r2SCAN run on CeTe3 (space group Cmcm) finished: longitudinal speed of sound = 2.98 km/s, transverse speed of sound = 1.69 km/s, Debye temperature = 162 K
SCAN run on CsCl-type CsI (space group Pm-3m) finished: longitudinal speed of sound = 2.29 km/s, transverse speed of sound = 1.33 km/s, Debye temperature = 120 K [experiment: longitudinal speed of sound 2.225 km/s (CsCl type, 286 K, Hill average of single-crystal elastic constants, ultrasonic pulse), transverse speed of sound 1.267 km/s (CsCl structure, polycrystal, derived from elastic constants and density, VRH average), Debye temperature 127 K (CsCl type, 298 K)]
AM05 run on W (space group Im-3m) finished: longitudinal speed of sound = 5.28 km/s, transverse speed of sound = 2.87 km/s, Debye temperature = 382 K [experiment: longitudinal speed of sound 5.18 km/s (298 K, annealed), transverse speed of sound 2887 m/s (293 K), Debye temperature 400 K (calorimetric, low-temperature limit)]
PBE run on Ti2CS MAX phase finished: longitudinal speed of sound = 8.78 km/s, transverse speed of sound = 5.36 km/s, Debye temperature = 758 K [experiment: longitudinal speed of sound 8180 m/s (polycrystal), transverse speed of sound 5.2 km/s (hexagonal 211 MAX phase, ceramic, 300 K, ultrasonic echo-pulse), Debye temperature 611 K (211 MAX phase, calorimetric)]
PBE run on Ca3Al2Si3O12 garnet finished: longitudinal speed of sound = 8.96 km/s, transverse speed of sound = 5.26 km/s, Debye temperature = 787 K [experiment: longitudinal speed of sound 9.33 km/s (from the bulk and shear moduli), transverse speed of sound 5.498 km/s (295 K, Voigt-Reuss-Hill average of measured elastic constants), Debye temperature 824 K (grossular garnet, 300 K)]
r²SCAN+rVV10 run on TiRh (space group P4/mmm) finished: longitudinal speed of sound = 5.75 km/s, transverse speed of sound = 2.52 km/s, Debye temperature = 346 K [experiment: TiRh (phase not stated): Debye temperature 383 K (calorimetric)]
revPBE run on YBCO (Ba2YCu3O7) finished: longitudinal speed of sound = 5.12 km/s, transverse speed of sound = 2.84 km/s, Debye temperature = 383 K [experiment: longitudinal speed of sound 4.2 km/s (ceramic, 300 K), transverse speed of sound 2.6 km/s (ceramic, 300 K), Debye temperature 430 K (approximate value)]
optB86b-vdW run on Mo2BC (space group Cmcm) finished: longitudinal speed of sound = 8.19 km/s, transverse speed of sound = 4.68 km/s, Debye temperature = 709 K [experiment: Debye temperature 529 K (orthorhombic, polycrystal, calorimetric, computed per mole of Mo atoms, not per all atoms)]
PBE run on alpha-NbO2 (space group I41/a) finished: longitudinal speed of sound = 7.45 km/s, transverse speed of sound = 3.77 km/s, Debye temperature = 548 K [experiment: longitudinal speed of sound 7.832 km/s (tetragonal, 296 K, Hill average from single-crystal constants, ultrasonic pulse), transverse speed of sound 4.041 km/s (tetragonal, 296 K, Hill average from single-crystal constants, ultrasonic pulse), Debye temperature 594.8 K (tetragonal, 296 K, from elastic constants, Hill average of measured single-crystal constants)]
r²SCAN+rVV10 run on stibnite (Sb2S3) finished: longitudinal speed of sound = 3.34 km/s, transverse speed of sound = 1.92 km/s, Debye temperature = 209 K [experiment: Debye temperature 310 K (orthorhombic)]
r²SCAN+D4 run on LuCoC2 (space group Amm2) finished: longitudinal speed of sound = 5.96 km/s, transverse speed of sound = 3.40 km/s, Debye temperature = 497 K [experiment: Debye temperature 444 K (orthorhombic CeNiC2-type, calorimetric, low temperature specific heat)]
AM05 run on CdI2-type NiTe2 finished: longitudinal speed of sound = 3.56 km/s, transverse speed of sound = 1.96 km/s, Debye temperature = 227 K
BLYP run on 3C-SiC (space group F-43m) finished: longitudinal speed of sound = 12.0 km/s, transverse speed of sound = 7.80 km/s, Debye temperature = 1147 K [experiment: longitudinal speed of sound 11.2 km/s (cubic), Debye temperature 1200 K (3C, 300 K); SiC (P63mc): transverse speed of sound 7.64 km/s (ceramic, pressureless sintered Enhanced Hexoloy, residual porosity, density 3.156 g/cm3, ultrasonic)]
BLYP run on Co2Al5 (space group P63/mmc) finished: longitudinal speed of sound = 6.99 km/s, transverse speed of sound = 4.10 km/s, Debye temperature = 557 K [experiment: Debye temperature 601 K (single crystal, calorimetric, relaxation calorimetry)]
rev-vdW-DF2 run on C15 HfZn2 (space group Fd-3m) finished: longitudinal speed of sound = 4.32 km/s, transverse speed of sound = 2.38 km/s, Debye temperature = 312 K [experiment: Debye temperature 289 K (calorimetric, low-temperature thermal measurement)]
OFR2 run on LuNiSi3 (space group Cmmm) finished: longitudinal speed of sound = 6.08 km/s, transverse speed of sound = 3.61 km/s, Debye temperature = 476 K
rev-vdW-DF2 run on L12 HfRh3 finished: longitudinal speed of sound = 5.44 km/s, transverse speed of sound = 3.01 km/s, Debye temperature = 401 K [experiment: Debye temperature 400 K (calorimetric, annealed 3 h at 1700 C)]
rev-vdW-DF2 run on PtHg (space group P4/mmm) finished: longitudinal speed of sound = 3.33 km/s, transverse speed of sound = 1.39 km/s, Debye temperature = 178 K [experiment: PtHg (phase not stated): Debye temperature 206 K (from two-phase Hg63Pt37 sample, Mössbauer recoil-free fraction)]
r²SCAN+D3 run on chalcopyrite CuInS2 finished: longitudinal speed of sound = 4.84 km/s, transverse speed of sound = 2.36 km/s, Debye temperature = 283 K [experiment: Debye temperature 273 K (chalcopyrite, low-temperature limit, T to 0 K)]
BLYP run on alpha-Ti3AlC2 finished: longitudinal speed of sound = 8.51 km/s, transverse speed of sound = 5.29 km/s, Debye temperature = 734 K [experiment: longitudinal speed of sound 8880 m/s (312 MAX phase), transverse speed of sound 5.44 km/s (polycrystal, ultrasonic pulse-echo), Debye temperature 758 K (polycrystal, from elastic constants, ultrasonic pulse-echo)]
AM05 run on alpha-Bi2O3 finished: longitudinal speed of sound = 3.15 km/s, transverse speed of sound = 1.80 km/s, Debye temperature = 229 K [experiment: Debye temperature 316 K (α)]
optB88-vdW run on chalcopyrite ZnGeAs2 finished: longitudinal speed of sound = 4.62 km/s, transverse speed of sound = 2.68 km/s, Debye temperature = 308 K [experiment: transverse speed of sound 2.73 km/s, Debye temperature 263 K (from elastic constants)]
vdW-DF-cx run on KAl3(SO4)2(OH)6 (space group R-3m) finished: longitudinal speed of sound = 6.85 km/s, transverse speed of sound = 4.31 km/s, Debye temperature = 658 K
rev-vdW-DF2 run on AlAs finished: longitudinal speed of sound = 5.82 km/s, transverse speed of sound = 3.34 km/s, Debye temperature = 384 K [experiment: longitudinal speed of sound 5.7 km/s (approximate, derived from GaAs/AlAs superlattice line frequencies with elastic model, along growth axis, Raman folded acoustic phonons), Debye temperature 417 K (sphalerite)]